Simulation summary

Crystal & Space group & Case & measured & Method & Remark & Result \\
\hline
Cr₂N (dichromium nitride) & P-31m & - & - & PBEsol & - & net magnetic moment μ 0.00 μ_B/atom \\
Sn₃Y₅ & P6₃/mcm & - & formation enthalpy -582.4 kJ/mol (calorimetry) & r²SCAN, corrected for spin-orbit coupling & - & formation energy from the elements -0.87 eV/atom \\
wurtzite CdSe & P63mc & - & shear modulus 15.3 GPa, Young's modulus 41 GPa (polycrystal, 298 K), Poisson's ratio 0.38 (polycrystal, 295 K, from pulse-echo speeds of sound), C11 74 GPa (hexagonal, class 6mm), C12 46.1 GPa (wurtzite), C13 39.3 GPa (at room temperature, on a single crystal) & PBEsol & - & isotropic shear modulus 15.0 GPa; polycrystalline Young's modulus E 40.9 GPa; isotropic Poisson's ratio 0.368; elastic tensor component C11 72.8 GPa; elastic tensor component C12 44.3 GPa; elastic tensor component C13 37.4 GPa \\
Li₂B₄O₇ (lithium tetraborate) & I4₁cd & - & C11 126.7 GPa (single crystal), C12 3.57 GPa (tetragonal (4mm), single crystal), C13 30 GPa (single crystal) & B3LYP & - & isotropic shear modulus 43.7 GPa; polycrystalline Young's modulus E 98.7 GPa; isotropic Poisson's ratio 0.129; elastic tensor component C11 127 GPa; elastic tensor component C12 13.5 GPa; elastic tensor component C13 28.4 GPa \\
Gd₃Ga₅O₁₂ (gadolinium gallium garnet) & Ia-3d & - & - & HSEsol & in its own antiferromagnetic order & net magnetic moment μ 0.00 μ_B/atom \\
Na2Ti2Sb2O & I4/mmm & - & - & LDA & - & formation energy from the elements -1.22 eV/atom \\
Fe₂LuO₄ & R-3m & - & - & vdW-DF-cx & - & formation energy from the elements -2.08 eV/atom \\
CsTbCdSe3 & Cmcm & - & band gap 2.67 eV (single crystal, (010) face) & r²SCAN0 & 4f levels left out & calculated smallest direct band-gap energy Eg,dir 4.07 eV \\
pseudo-hollandite Cr₅TlSe₈ & - & - & - & r²SCAN+rVV10, corrected for spin-orbit coupling & - & formation energy from the elements -0.81 eV/atom \\
P-phase sodium niobate & - & on the r2SCAN structure & smallest direct gap 4.45 eV (295 K, spectroscopic ellipsometry) & PBE0 & - & calculated smallest direct band-gap energy Eg,dir 4.62 eV \\
HoMnO3 & P63cm & - & ordered moment 3.5 μB (hexagonal YMnO3 type, for Mn, neutron diffraction) & PBE & 4f moments left out & m_spin(Mn) 3.05 μ_B \\
Gd2O3 & Ia-3 & - & - & r²SCAN0 & - & m_spin(Gd) 6.90 μ_B \\
C49 zirconium disilicide & - & - & volume 16.79 Å³/atom (diffraction) & r²SCAN+D3 & - & V/N 16.5 Å³/atom \\
wurtzite ZnO & P63mc & - & zone-centre LO phonon 584 cm⁻¹ (wurtzite, E1, Raman) & r²SCAN+rVV10 & the highest of several in any direction & ωLO(Γ) 573 cm-1 \\
Bi₂Ba₃TeO₉ & P-3c1 & on the r2SCAN structure & - & evGW0 & - & calculated smallest direct band-gap energy Eg,dir 3.87 eV \\
spinel cadmium indate & - & - & - & rev-vdW-DF2 & - & formation energy from the elements -1.57 eV/atom \\